Computed values

Formula; Space group; System; Functional; Remark; Result; measured
SrAg2Si2; No. 139; at 2 GPa; PBE; -; relative volume change -2.587 %; -
In8Te3Se3S2; No. 156; +2.4% uniaxial strain along [1-100]; PET-OMat-S+D3(BJ) (machine-learned potential); -; "strain energy per atom 2.589 meV atom⁻¹; σ_uniaxial (tensile > 0) 1.123 GPa"; -
SrO; P4/nmm; -; PBE; doubtful; mh* (harmonic average over directions) 1.473 m_0; -
HfTi3O8; P2/m; -1% biaxial strain in the (100) plane; LDA; doubtful; CBM effective mass 0.91 m_0; -
MnTe; No. 194; +6.75% shear strain between [11-20] and [0001]; WC; doubtful; DOS within ~0.2 eV of EF 0.347 states/eV per atom; -
Cr2Fe2Ni; Fmm2; -; MEAM (force field); -; V/N 11.7 Å³/atom; -
HgCd2S2Se; No. 156; -2.4% biaxial strain in the (0001) plane; HSE06; -; theoretical minimum direct energy gap 1.145 eV; -
PtCu5; No. 65; -2% uniaxial strain along [001]; rev-vdW-DF2; -; DOS within ~0.2 eV of EF 0.316 states/eV per atom; -
ScAl2GaO6; R3; +1.12% shear strain between [1-100] and [0001]; r2SCAN; -; "mean NN distance 1.897 Å; minimum first-shell distance around Al 1.856 Å; largest Al–ligand distance in the first coordination shell 1.991 Å"; -
hcp Co; P63/mmc; +1.6% biaxial strain in the (0001) plane; r2SCAN; -; lowest optical phonon frequency at Γ (imaginary shown as negative) -268.6 cm-1; -
Zn3SSe2; No. 36; -4.5% biaxial strain in the (100) plane, other dimensions held; PBE; -; mh* (harmonic average over directions) 0.379 m_0; -
K2PtH6; No. 225; -; vdW-DF; -; "Poisson's ratio (Hill) 0.267; polycrystalline longitudinal elastic wave velocity vl 3.019 km/s; S-wave velocity of the polycrystalline material 1.703 km/s; elastic Debye temperature θD 225.3 K"; -
Al2Cu; No. 139; at 12 GPa; PBEsol; -; V/N 13.0 Å³/atom; Al2Cu (I4/mcm) at ambient pressure: volume 14.96 Å³/atom (diffraction)
Ni4SiGe3; No. 31; -1.5% uniaxial strain along [001]; r2SCAN; -; V/N 12.9 Å³/atom; -
In2GaAlP4; No. 160; -2.4% uniaxial strain along [11-20]; PET-MAD-S 1.6+D3(BJ) (machine-learned potential); -; "strain energy per atom 4.141 meV atom⁻¹; σ_uniaxial (tensile > 0) -2.471 GPa"; -
R8 Si; R-3; -0.5% uniaxial strain along [0001]; SCC-DFTB (tight binding); -; "strain energy per atom 0.181 meV atom⁻¹; σ_uniaxial (tensile > 0) -0.658 GPa"; -
KLaSn2O6; No. 123; -; PBEsol+U; -; lowest optical phonon frequency at Γ (imaginary shown as negative) 39.53 cm-1; -
Ga2PAs; No. 31; -; revPBE+D3(BJ); -; theoretical band gap 0.98 eV; Ga2PAs (alloy, F-43m): band gap 2.0 eV (300 K)
V5B2Si; I4/mcm; -1.6% biaxial strain in the (100) plane; LDA; -; DOS within ~0.4 eV of EF 0.486 states/eV per atom; -
MgSnN2; No. 156; at 16 GPa; MACE-MPA-0 (machine-learned potential); -; V/N 13.1 Å³/atom; -
FeVN2; No. 166; -; MACE-MPA-0 (machine-learned potential); doubtful: it relaxed to a cell whose proportions differ from the given one's by over 8%; lowest optical phonon frequency at Γ (imaginary shown as negative) -120.5 cm-1; -
2H-SiC; P63mc; started as wurtzite; PBE0; -; theoretical minimum direct energy gap 5.786 eV; SiC (cubic, F-43m): smallest direct gap 6.0 eV (300 K)
Zn3STe2; No. 21; +2.4% biaxial strain in the (001) plane, other dimensions held; MACE-MPA-0 (machine-learned potential); -; "strain energy per atom 9.484 meV atom⁻¹; mean in-plane stress (negative in compression) 2.284 GPa"; -
Cr3CoAs4; P2/m; -; PBEsol; -; net magnetic moment μ 0.85 μB/atom; -